Within rigid-ion Morse (force field), scandium aluminate (ScAlO3) [Cm] (remark: without LO-TO splitting) is found to have a highest zone-center phonon of 971 cm-1. boron nitride (BN) [Fmm2] (+1.2% biaxial strain parallel to (010)) was studied in GFN1-xTB (tight binding) (remark: without LO-TO splitting), where its highest zone-center phonon equals 1185 cm-1. As measured, unstrained BN (hexagonal, AA' stacking, P63/mmc) has a highest zone-centre phonon of 1367 cm⁻¹ (infrared spectroscopy). Heusler MnCo2Si was studied in PBEsol (remark: without LO-TO splitting), where its highest zone-center phonon equals 327 cm-1. Within SevenNet-0 (machine-learned potential), Zr3TiSe8 [Pmm2] (remark: doubtful: it relaxed to a cell whose proportions differ from the given one's by over 8%; without LO-TO splitting) is found to have a highest zone-center phonon of 256 cm-1. lithium oxide (Li2O) [Pn-3m] was studied in r2SCAN (remark: without LO-TO splitting), where its highest zone-center phonon equals 752 cm-1. Measurements on Li2O (antifluorite, Fm-3m) find a highest zone-centre phonon of 520 cm⁻¹ (powder, Raman spectroscopy). Within PET-OMat-S (machine-learned potential), CoCuAl2 [P4/mmm] (remark: without LO-TO splitting) is found to have a highest zone-center phonon of 354 cm-1. Within PET-OMat-S+D3(BJ) (machine-learned potential), FeSi-type cobalt monosilicide (+2.4% biaxial strain parallel to (111)) (remark: without LO-TO splitting) is found to have a highest zone-center phonon of 444 cm-1. As measured, unstrained CoSi (B20 cubic, P213) has a highest zone-centre phonon of 423.4 cm⁻¹ (single crystal, 40 K, inelastic neutron scattering). A 2D form of zinc indium sulfide (ZnIn2S4) (biaxial in-plane strain ε = +2.4%) was studied in PET-MAD-S 1.6 (machine-learned potential) (remark: without LO-TO splitting), where its highest zone-center phonon equals 376 cm-1. Within MACE-MPA-0 (machine-learned potential), Nb2C [P-3m1] (+0.5% biaxial strain in the (0001) plane) (remark: without LO-TO splitting) is found to have a highest zone-center phonon of 542 cm-1. Within WC, PtTe [P42/mmc] (remark: without LO-TO splitting) is found to have a highest zone-center phonon of 225 cm-1. In experiments on PtTe (R-3m), the highest zone-centre phonon is 185.1 cm⁻¹ (film, Raman). Within PBEsol, quartz-type germanium dioxide (at 3 GPa) (remark: without LO-TO splitting) is found to have a highest zone-center phonon of 896 cm-1. As measured, GeO2 (P3121) at ambient pressure has a highest zone-centre phonon of 960 cm⁻¹ (Raman). Sn2Ge5C [P3m1] was studied in PET-OMat-S (machine-learned potential) (remark: without LO-TO splitting), where its highest zone-center phonon equals 509 cm-1. Within SevenNet-0 (machine-learned potential), Ce2S2Te [P-3m1] (remark: without LO-TO splitting) is found to have a highest zone-center phonon of 222 cm-1. Al2GaN3 [P3m1] was studied in PBEsol (remark: without LO-TO splitting), where its highest zone-center phonon equals 823 cm-1. Within PBEsol, Mg3PAs [Pmm2] ((001) plane strained biaxially by +3%, remaining dimensions unchanged) (remark: without LO-TO splitting) is found to have a highest zone-center phonon of 350 cm-1. MgIn2HfO6 [P-3m1] was studied in PBEsol (remark: without LO-TO splitting), where its highest zone-center phonon equals 665 cm-1. 2H-CuAlO2 [P63/mmc] was studied in PBEsol (remark: without LO-TO splitting), where its highest zone-center phonon equals 834 cm-1. Experimentally, CuAlO2 (delafossite 3R, R-3m) has a highest zone-centre phonon of 773 cm⁻¹ (powder, 300 K, Raman spectroscopy). Within SevenNet-l3i5 (machine-learned potential), BaSc2NbO6 [R32] (remark: without LO-TO splitting) is found to have a highest zone-center phonon of 696 cm-1. hafnium silicon selenide (HfSiSe) [P4/nmm] (-1% biaxial strain parallel to (001)) was studied in r2SCAN (remark: without LO-TO splitting), where its highest zone-center phonon equals 334 cm-1. Be3ZnO4 [Amm2] (uniaxially strained by +1.5% along [010]) was studied in PBE (remark: without LO-TO splitting), where its highest zone-center phonon equals 876 cm-1. Mn2GaAl2Ge [P4mm] was studied in MACE-MPA-0 (machine-learned potential) (remark: without LO-TO splitting), where its highest zone-center phonon equals 302 cm-1. Within PET-OMAD-S+D3(BJ) (machine-learned potential), a 2D form of Sb3GaSe4Te2 (biaxial in-plane strain ε = +1.5%) (remark: without LO-TO splitting) is found to have a highest zone-center phonon of 260 cm-1. Within PBE+D3(BJ), magnesium oxide (MgO) [P4/nmm] (remark: without LO-TO splitting) is found to have a highest zone-center phonon of 653 cm-1. In experiments on MgO (rocksalt, Fm-3m), the highest zone-centre phonon is 401 cm⁻¹ (powder, IR absorption). V2ReRu [Fm-3m] was studied in vdW-DF-C09 (remark: without LO-TO splitting), where its highest zone-center phonon equals 258 cm-1. Within EAM (force field), CuCo7 [P4/mmm] (remark: without LO-TO splitting) is found to have a highest zone-center phonon of 313 cm-1. MgZnO2 [R-3m] was studied in MACE-MPA-0 (machine-learned potential) (remark: without LO-TO splitting), where its highest zone-center phonon equals 543 cm-1. In2GaAsSb2 [Imm2] (+3.6% biaxial strain parallel to (010)) was studied in PET-OMat-S (machine-learned potential) (remark: without LO-TO splitting), where its highest zone-center phonon equals 190 cm-1. Within PET-OMat-S (machine-learned potential), SnZnSe2 [R-3m] (remark: without LO-TO splitting) is found to have a highest zone-center phonon of 150 cm-1. Pb3CdSn2Te6 [Cmmm] was studied in SevenNet-0 (machine-learned potential) (remark: without LO-TO splitting), where its highest zone-center phonon equals 113 cm-1. Within revPBE+D3, MgAgP [Pnma] (+3% biaxial strain in the (001) plane) (remark: without LO-TO splitting) is found to have a highest zone-center phonon of 336 cm-1. Within SevenNet-l3i5 (machine-learned potential), In2GaAlO6 [P-6m2] (at 9 GPa) (remark: without LO-TO splitting) is found to have a highest zone-center phonon of 719 cm-1. A 2D form of scandium(III) telluride (Sc2Te3) was studied in PBEsol (remark: without LO-TO splitting), where its highest zone-center phonon equals 254 cm-1.